GGA-PBEsol gives a sheet of Mo$_{3}$SSe$_{3}$Te$_{2}$ (ε$_{biax}$ = +0.5% in plane) a calculated direct gap E$_{g}$,dir of 1.384 eV.
HSE06@PBE predicts that a sheet of Mo$_{2}$S$_{3}$Se (uniaxial strain of -0.75% parallel to the shortest primitive vector) has a calculated direct gap E$_{g}$,dir of 2.177 eV.
GW (G0W0@LDA) predicts that 4H-SnSe2 (P63mc) has a calculated direct gap E$_{g}$,dir of 0.842 eV. When SnSe2 (CdI2 type, P-3m1) is measured, the smallest direct gap is 1.97 eV (single crystal, 77 K, allowed direct transitions, optical absorption edge).
GGA-PBEsol predicts that cubic PbHfO3 (Pm-3m) (started as Pmmm) has a calculated direct gap E$_{g}$,dir of 2.367 eV. Experimentally, PbHfO3 (perovskite, Pbam) has a band gap of 3.4 eV (optical measurement).